Hf2ZrO6 (space group I4/mmm), at 12 GPa by TASK → theoretical smallest direct gap 5.047 eV
ZrO2 (space group P42/nmc), +1.2% uniaxial strain along [110] by GW (G0W0 from PBE) → theoretical band gap 5.42 eV [observed: unstrained ZrO2 (tetragonal, P42/nmc): band gap 5.8 eV]
AgNa5Te3 (space group P-62m, No. 189) by PET-OMAD-S (machine-learned potential) → energy of formation -0.63 eV per atom
GaBiO3 (space group R-3c, No. 167) by r²SCAN+D3(BJ) (remark: doubtful: it includes the strain energy of another functional's geometry) → energy of formation -1.63 eV per atom
magnesium germanium nitride (space group Ima2, No. 46) by MS2 → theoretical band gap 0.23 eV [observed: MgGeN2 (Pna21): band gap 4.28 eV (film, optical transmittance)]
WZrN2 (space group R-3m, No. 166) by PBE → density 11.37 g/cm³, mean distance to the nearest neighbour 2.215 Å, lattice constant a 3.184 Å, lattice constant c 15.13 Å, mean distance from the W site to its 6 nearest neighbours 2.201 Å
Rh3V (space group Pm-3m, No. 221), +0.8% [001] uniaxial strain by LAK → density of states within about 0.2 eV of the Fermi level 0.533 states/eV per atom, mean Fermi velocity 5.213 10⁵ m/s
tantalum(V) oxide (space group Cmmm, No. 65), -2.4% uniaxial deformation along [001], cell otherwise fixed by revTPSS → theoretical smallest direct gap 2.866 eV [observed: unstrained Ta2O5 (Amm2): band gap 4.0 eV (powder, diffuse reflectance)]
GaAlIn2N3As (space group Cm, No. 8) by PET-OMat-S (machine-learned potential) → volume 15.9 Å³ per atom
Si7C4Ge3 (space group R3m), at 0.5 GPa by SCAN → density of states within about 0.4 eV of the Fermi level 0.239 states/eV per atom
caesium sulphide (space group P42/mnm, No. 136) by r²SCAN+D3(BJ) → mean electron mass 0.44 electron masses
cubic BaZrO3 (space group Pm-3m) by LDA → volume 14.3 Å³ per atom [observed: volume 14.73 Å³/atom (diffraction)]
TiSi2C3 (space group P3m1, No. 156) by r²SCAN+rVV10 → density of states within about 0.2 eV of the Fermi level 0.351 states/eV per atom
Al2Zr5C3 (space group R-3m, No. 166) by PBEsol → volume 16.2 Å³ per atom
hafnium germanate (space group Cmmm, No. 65) by revPBE → volume 11.6 Å³ per atom [observed: HfGeO4 (I41/a): volume 10.34 Å³/atom (diffraction)]
InBAsSb (space group Pm, No. 6) by PBE → theoretical band gap 0.00 eV